Computed values

Q: What does HSE06@PBE give for the (110) surface of rock-salt NaBr (Fm-3m) (12.5 Å film)?
A: The calculated minimum direct band gap is 4.804 eV.
When bulk NaBr (NaCl structure, Fm-3m) is measured, the band gap is 7.5 eV (approximate value).

Q: What does r²SCAN+D3(BJ) give for a sheet of 1T-HfS2 (P-3m1) (3 layers)?
A: The calculated minimum direct band gap is 2.309 eV.

Task: estimate the HSE06 result for zinc-blende SiGe (110) (F-43m, #216) (5.9 Å film, hydrogen-capped).
Answer: calculated minimum direct band gap 2.295 eV

Task: estimate the HSE06 result for Sn2PtSSe5 (Cm).
Answer: calculated minimum direct band gap 1.789 eV

Q: What does HSE06@PBE give for AgAlS2 (P3m1, #156)?
A: The calculated minimum direct band gap is 3.003 eV.
In the lab, AgAlS2 (chalcopyrite, I-42d) shows a band gap of 3.13 eV.

Task: estimate the PBE0+D3(BJ) result for the (10-10) surface of wurtzite InAs (P63mc) (18.7 Å film).
Answer: calculated minimum direct band gap 1.573 eV
In the lab, InAs (wurtzite, P63mc) shows a band gap of 0.44 eV (nanostructure, 300 K, polarized photocurrent spectroscopy).

Task: estimate the optB88-vdW result for ZnSiN2 (11-20) (R3m, #160) (9.2 Å film).
Answer: calculated minimum direct band gap 1.307 eV

Task: estimate the HSE06@PBE result for InGaAlAs3 (P3m1, #156).
Answer: calculated minimum direct band gap 1.079 eV

Task: estimate the vdW-DF-C09 result for SnGeSeTe (11-20) (R3m, #160) (19.1 Å film).
Answer: calculated minimum direct band gap 0.561 eV

Q: What does RPBE+D3 give for 4H-SiC (10-10) (8.0 Å film, hydrogen-capped)?
A: The calculated minimum direct band gap is 2.780 eV.
When bulk SiC (3C, F-43m) is measured, the smallest direct gap is 6.0 eV (298 K).

Q: What does HSE06@PBE give for the (11-20) surface of GeS (R3m) (9.4 Å film)?
A: The calculated minimum direct band gap is 1.381 eV.
Measurements on bulk GeS (Pnma) find a smallest direct gap of 1.6 eV (single crystal, room-temperature absorption).

Task: estimate the PBE result for rosiaite-type PbSb2O6 (11-20) (5.4 Å film).
Answer: calculated minimum direct band gap 2.627 eV

Task: estimate the HSE06 result for In4AlP3As2 (R3m, #160).
Answer: calculated minimum direct band gap 1.020 eV

Q: What does r2SCAN give for In2GaAs2Sb (010) (Imm2, #44) (12.9 Å film)?
A: The calculated minimum direct band gap is 0.827 eV.

Q: What does HSE06 give for GaAl4As5 (100) (I-4, #82) (4.5 Å film) (remark: doubtful: the step to a band edge, which was taken from another method's bands, may not hold here)?
A: The calculated minimum direct band gap is 0.896 eV.

Q: What does HSE03 give for In2AlAsSb2 (11-20) (P3m1, #156) (9.0 Å film)?
A: The calculated minimum direct band gap is 1.285 eV.